We ran LDA on SrCu2Si2 (I4/mmm, no. 139) and found that its N(E) within ~0.2 eV of EF is 0.316 states/eV per atom. When c-elemental silicon (at 6 GPa) is calculated with PBE, the calculated energy band gap is 0.48 eV. As measured, Si (diamond cubic, Fd-3m) at ambient pressure has a band gap of 1.1 eV. When antifluorite sodium monosulfide (Fm-3m, no. 225) (+3% biaxial strain in the (110) plane, other dimensions held) is calculated with PBE0@PBE, the calculated energy band gap is 3.94 eV. When dipotassium monosulfide (Fm-3m, no. 225) is calculated with PBEsol, the bulk modulus B is 20 GPa.